Lattice constant a: theory against experiment

antiperovskite Sm3InN. Calculations give 4.912 Å with GGA-PBEsol and 5.008 Å with GGA-PBE. Experiment gives 4.908 Å (cubic).

cubic Laves phase ZrZn2. Calculations give 7.279 Å with GGA-PBEsol, 7.345 Å with r²SCAN and 7.407 Å with HSE. In the lab it is 7.39 Å (cubic), 7.381 Å (MgCu2 type), 7.396 Å (MgCu2 (C15) type, at 35 at.% Zr) and 7.393 Å.

CrCo2Ga Heusler alloy. Calculations give 5.643 Å with GGA-PBEsol and 5.673 Å with r²SCAN. In the lab it is 5.765 Å (polycrystal, 295 K, powder X-ray diffraction) and 5.805 Å (Heusler).

cubic SmH2. Calculations give 5.452 Å with GGA-PBEsol. Measurements give 5.374 Å (fluorite), 5.376 Å (fluorite type), 5.377 Å (β (fluorite), 300 K) and 5.363 Å.